DFT results

PET-OMat-S (machine-learned potential) gives WNbCo6 (space group P-6m2) a formation enthalpy of -0.1 eV/atom.

DFT-r2SCAN gives InGaP₂ (space group P3m1, No. 156) an orientationally averaged effective hole mass (harmonic average) of 0.207 m_0.

RPBE gives an atomically thin sheet of VSn₃S₈ (under an in-plane biaxial strain of +1.5%) (remark: doubtful: the cells may be in different spin or electronic states, so their differences needn't come from the stated change) a magnetization M of 0.1 μB/atom.

DFT-PBE predicts that double perovskite Ba₂YNbO₆ (-0.75% uniaxial deformation along [111]) has a volume per atom of 15 Å^3/atom. Experiment gives unstrained Ba2YNbO6 (Fm-3m) a volume of 14.99 Å³/atom (diffraction).

GFN1-xTB (tight binding) predicts that SnSi3 (space group P3m1) (-1.6% biaxial strain in the (0001) plane) has a volume per atom of 24 Å^3/atom.

DFT (LDA) predicts that NbMo₂CrN₄ (space group P2/m, No. 10) (ε_biax = -1.5% in the (100) plane) has a magnetization M of 0.0 μB/atom.

DFT-PBEsol gives PdTe2 (space group P-3m1) (+1.12% shear strain between [1-100] and [0001]) a density of states within about 0.2 eV of the Fermi energy of 0.489 states/eV per atom, a strain energy Es of 0.127 meV/atom and a stress in shear of 0.232 GPa.

DFT-PBEsol gives HfCoVSi₂ (space group I4̄m2, No. 119) a calculated band gap of 0.0 eV.

PET-OMat-S (machine-learned potential) gives In₃AlN₃As (space group Pm, No. 6) a formation enthalpy of -0.2 eV/atom.

DFT (LDA) predicts that RuB₄ (space group Pnnm, No. 58) has a formation enthalpy of 0.0 eV/atom.

SevenNet-l3i5 (machine-learned potential) predicts that Li₆CSe (space group R3̄m, No. 166) has a GH of 16.54 GPa, a modulus of elasticity (Hill average) of 45.10 GPa, a single-crystal elastic constant C11 of 91.06 GPa, a single-crystal elastic constant C12 of 70.07 GPa, a single-crystal elastic constant C13 of 10.70 GPa and a single-crystal elastic constant C33 of 129.9 GPa.

DFT-HSE06 gives cubic SrF2 (space group Fm-3m) a calculated minimum direct band gap of 8.950 eV.